First-principles data

| formula | space group | system | functional | remark | result | experiment |
|---|---|---|---|---|---|---|
| Cs2TlInTe2 | Pm | 2 + 2 superlattice | r2SCAN | - | calculated density 5.076 g/cm3; average nearest-neighbor distance 3.344 Å; cell parameter a 6.598 Å; length of lattice vector b 4.911 Å; c-axis lattice parameter 16.97 Å; conventional unit-cell parameter β 90.06 degrees | - |
| Rb2AuH5 | I4mm | - | PBEsol+D3(BJ) | - | cell volume per atom 18 Å³ per atom | - |
| LaCuP | P63/mmc | same cell size and shape as LaRhP | WC | - | calculated band-gap energy 0.0 eV | - |
| CaMg3Rh4N4 | I4/mmm | - | r2SCAN | - | cell volume per atom 13 Å³ per atom | - |
| rock-salt BaO | Fm-3m | +0.5% biaxial strain in the (110) plane | rigid-ion Morse (force field) | - | total energy per atom referenced to zero strain 0.327 meV atom⁻¹; average in-plane stress (tensile positive) 0.500 GPa | - |
| ordered MgS0.25Se0.5Te0.25 | P-4m2 | -0.8% uniaxial strain parallel to [110] | r2SCAN | - | static ε_r 7 | - |
| In3P2As | Imm2 | - | HSE06 | - | calculated band-gap energy 1.0 eV | - |
| Y2ScAg3O6 | C2/m | - | vdW-DF2 | - | effective mass of electrons 0.60 m_e | - |
| CdPb2S3 | Immm | - | r2SCAN | - | hole effective mass m_h* harmonically averaged over directions 0.298 m_e | - |
| CaAg4Sb2 | R-3m | - | mBEEF | - | cell volume per atom 23 Å³ per atom | - |
| WSeCl4 | P-1 | - | r²SCAN+D3(BJ) | without LO-TO splitting | top zone-centre optical mode 389 cm^-1 | - |
| Rb2NaLiSe2 | P-4m2 | on the lattice of Cs2NaLiSe2 | M11 | - | calculated band-gap energy 7.0 eV | - |
| ordered Sr0.5Ca0.5O2 | C2 | - | r²SCAN+rVV10 | doubtful: it includes the strain energy of another functional's geometry | formation energy from the elements -2.2 eV/atom | - |
| SrGaSn3 | I4mm | - | r2SCAN | - | cell volume per atom 29 Å³ per atom | - |
| ordered K0.25Rb0.75SrAs | I4mm | - | optPBE-vdW | - | hole effective mass m_h* harmonically averaged over directions 0.866 m_e | - |
| FrK2F3 | P-3m1 | -1.2% uniaxial strain along [0001] | PBEsol | - | static ε_r 8 | - |
| AuGaTe2 | I-42d | on the lattice of AuInTe2 | PET-MAD-S 1.6+D3(BJ) (machine-learned potential) | without LO-TO splitting | top zone-centre optical mode 167 cm^-1 | - |
| L12 TiCo3 | Pm-3m | +0.75% biaxial strain in the (001) plane | AM05+SOC | - | calculated band-gap energy 0.0 eV | - |
| K3Ga3S3Te2Se | P31m | - | HSE06+D3(BJ) | - | cell volume per atom 27 Å³ per atom | - |
| ScAsSe | I4/mmm | - | r2SCAN | - | incompressibility 90 GPa | - |
| GeC | P-6m2 | -3% equibiaxial strain in (0001), other strain components zero | PBEsol | - | total energy per atom referenced to zero strain 36.11 meV atom⁻¹; average in-plane stress (tensile positive) -16.80 GPa | - |
| SrZn2GaSi | I4mm | - | r2SCAN | - | cell parameter a 4.269 Å; c-axis lattice parameter 10.67 Å; calculated density 5.401 g/cm3; average nearest-neighbor distance 2.668 Å; shortest Ga–neighbor distance in the first coordination shell 2.485 Å; d_max from Ga to its first coordination shell 2.578 Å | - |
| AuAg2In | P4/mmm | - | HSEsol | - | near-Fermi-level density of states (DOS, window half-width ≈ 0.2 eV) 0.237 states/eV per atom; Fermi velocity averaged over the Fermi surface 14.36 10⁵ m/s | - |
| ordered Sc0.5In0.25Al0.25N | R3m | +2.25% (0001) biaxial strain | r2SCAN | - | cell volume per atom 11 Å³ per atom | - |
| Li3RhO4 | Cmmm | +1% biaxial strain in the (010) plane | TASK | - | net spin moment 0.0 μB/atom | - |
| Sr2TiAlO6 | Fm-3m | same cell size and shape as Sr2ZrAlO6 | r2SCAN | - | intrinsic resistivity at 300 K 54 μΩ cm | - |
| B11 TiAg | P4/nmm | - | r2SCAN | - | phonon contribution to the basal-plane electrical resistivity at 300 K 8.965 μΩ cm; phonon resistivity ρ_ph parallel to c at T = 300 K 15.60 μΩ cm; λ_e-ph 0.169; electron mean free path at 300 K 18.82 nm | - |
| TaWGeSi3 | P4mm | - | PET-OMAD-S (machine-learned potential) | - | softest optical mode frequency at q = 0 (negative if unstable) 120.6 cm^-1 | - |
| HfPt4Se9Te | P3m1 | +0.8% biaxial strain in the (0001) plane | rVV10 | without LO-TO splitting | top zone-centre optical mode 211 cm^-1 | - |
| NbTe2Br2 | P-1 | +4.5% biaxial strain in the (001) plane | optB88-vdW | - | calculated direct gap E_g,dir 0.434 eV | - |
| SrAl4O7 | C2/c | -1% biaxial strain in the (001) plane | r2SCAN | - | cell parameter a 12.93 Å; length of lattice vector b 8.939 Å; c-axis lattice parameter 5.572 Å; calculated density 3.296 g/cm3; average nearest-neighbor distance 1.803 Å; shortest Sr–neighbor distance in the first coordination shell 2.519 Å | SrAl4O7 (C2/c): a = 13.039, b = 9.011, c = 5.536 Å (crystal structure refinement, on the paper's own axes); SrAl4O7 (β, orthorhombic, Cmme): density = 4.84 g/cm³ (single crystal, X-ray density, phase prepared at high pressure) |
| CsSiSe3 | P-1 | - | BLYP | doubtful: it includes the strain energy of another functional's geometry | formation energy from the elements -0.7 eV/atom | - |